First-principles data

formula; space group; system; method; remark; result; experimental value
CaPb2Hf3O9; Cmmm; at 4.5 gigapascals; hybrid DFT (HSE06); -; "unit-cell parameter a 5.763 Å; lattice parameter b 17.25 Å; length of lattice vector c 4.057 Å; mass per unit volume 9.341 g/cc; mean distance to the closest neighbouring atom 2.164 Å"; -
Ir2Ni; P-3m1; (11-20) biaxial strain, ε = -1.5%; DFT (r2SCAN); -; "unit-cell parameter a 2.658 Å; length of lattice vector c 6.239 Å; mass per unit volume 19.04 g/cc; mean distance to the closest neighbouring atom 2.528 Å; minimum first-shell coordination distance d_min of Ir 2.528 Å; first-shell Ir bond distance (max.) 2.708 Å"; -
C4H10Se; P2_1; at 3 gigapascals; rVV10; -; "unit-cell parameter a 4.987 Å; lattice parameter b 4.736 Å; length of lattice vector c 10.08 Å; mass per unit volume 1.934 g/cc; mean distance to the closest neighbouring atom 1.149 Å; minimum first-shell coordination distance d_min of Se 1.490 Å"; -
wolframite-type gallium tantalate; P2/c; -; hybrid DFT (HSE06); -; "unit-cell parameter a 4.596 Å; lattice parameter b 5.572 Å; length of lattice vector c 4.963 Å; mass per unit volume 8.221 g/cc; mean distance to the closest neighbouring atom 1.927 Å; conventional-cell β 90.40 deg"; a = 4.592, b = 5.569, c = 4.965 Å (powder, Rietveld refinement, on the paper's own axes)
In3Bi3Se7S; R3m; -; DFT (r2SCAN); -; "unit-cell parameter a 8.449 Å; length of lattice vector c 20.45 Å; mass per unit volume 6.131 g/cc; mean distance to the closest neighbouring atom 2.728 Å; minimum first-shell coordination distance d_min of Se 2.681 Å; first-shell Se bond distance (max.) 2.975 Å"; -
Li2ThBi2; P-3m1; -; hybrid DFT (HSE06); -; "unit-cell parameter a 4.631 Å; length of lattice vector c 7.587 Å; mass per unit volume 7.824 g/cc; mean distance to the closest neighbouring atom 2.931 Å; minimum first-shell coordination distance d_min of Li 2.853 Å; first-shell Li bond distance (max.) 3.295 Å"; -
Sr2Cr2O5; Pmmm; FM; DFT (r2SCAN); doubtful: the run may have ended in a false, metastable or unconverged electronic or spin state; "unit-cell parameter a 3.781 Å; lattice parameter b 3.945 Å; length of lattice vector c 7.673 Å; mass per unit volume 5.212 g/cc; mean distance to the closest neighbouring atom 2.052 Å"; -
cobalt (Co); Cmcm; nonmagnetic calculation; DFT (r2SCAN); -; "unit-cell parameter a 2.404 Å; lattice parameter b 8.915 Å; length of lattice vector c 7.490 Å; mass per unit volume 9.755 g/cc; mean distance to the closest neighbouring atom 2.327 Å"; Co (α, hcp, P63/mmc): density 8.9 g/cm³ (293 K)
SnZrV2Se8; P2/m; at 1 gigapascals; r²SCAN+D3(BJ); -; "unit-cell parameter a 6.337 Å; lattice parameter b 3.611 Å; length of lattice vector c 11.84 Å; mass per unit volume 5.783 g/cc; mean distance to the closest neighbouring atom 2.592 Å; mean bond length between the Sn site and its 6 nearest neighbours 2.677 Å"; -
RuNiGe2Si2; R-3m; -; DFT (r2SCAN); -; "unit-cell parameter a 3.935 Å; length of lattice vector c 20.06 Å; mass per unit volume 6.689 g/cc; mean distance to the closest neighbouring atom 2.393 Å"; -
vanadium aluminum carbide MAX phase; -; (11-20) biaxial strain, ε = -0.8%; DFT (r2SCAN); -; "unit-cell parameter a 2.872 Å; length of lattice vector c 13.01 Å; mass per unit volume 5.001 g/cc; mean distance to the closest neighbouring atom 2.177 Å; minimum first-shell coordination distance d_min of V 2.002 Å; first-shell V bond distance (max.) 2.012 Å"; "unstrained V2AlC (211 MAX phase, P63/mmc): density 4.82 g/cm³ (theoretical density from lattice parameters); unstrained V2AlC (P63/mmc): a = 2.916, c = 13.13 Å"
CrPt; P4/mmm; under uniaxial strain of -1% in the [001] direction; DFT-PBEsol; -; "unit-cell parameter a 2.663 Å; length of lattice vector c 3.780 Å; mass per unit volume 15.31 g/cc; mean distance to the closest neighbouring atom 2.663 Å; minimum first-shell coordination distance d_min of Pt 2.663 Å; first-shell Pt bond distance (max.) 2.668 Å"; -
Zn2SiO4; I-42d; at 2.5 GPa; hybrid DFT (HSE06); -; "unit-cell parameter a 7.006 Å; length of lattice vector c 6.447 Å; mass per unit volume 4.678 g/cc; mean distance to the closest neighbouring atom 1.727 Å"; "Zn2SiO4 (I-42d) at ambient pressure: a = 7.007, c = 6.464 Å (diffraction structure refinement); Zn2SiO4 (willemite, R-3) at ambient pressure: density 4 g/cm³"
Cr3Nb4N7; R-3m; at 6 GPa; DFT (r2SCAN); -; "unit-cell parameter a 3.023 Å; length of lattice vector c 52.44 Å; mass per unit volume 7.511 g/cc; mean distance to the closest neighbouring atom 2.137 Å; mean bond length between the Cr site and its 6 nearest neighbours 2.101 Å"; -
2H-CuGaO2; P63/mmc; -1% uniaxial strain along [0001]; DFT-PBEsol; -; "unit-cell parameter a 2.984 Å; length of lattice vector c 11.32 Å; mass per unit volume 6.291 g/cc; mean distance to the closest neighbouring atom 1.871 Å; minimum first-shell coordination distance d_min of O 1.832 Å; first-shell O bond distance (max.) 1.990 Å"; unstrained CuGaO2 (R-3m): density 6.034 g/cm³ (X-ray)
Ta4ZnSnC2; P-6m2; -; DFT (r2SCAN); -; "unit-cell parameter a 3.166 Å; length of lattice vector c 13.78 Å; mass per unit volume 12.93 g/cc; mean distance to the closest neighbouring atom 2.359 Å"; -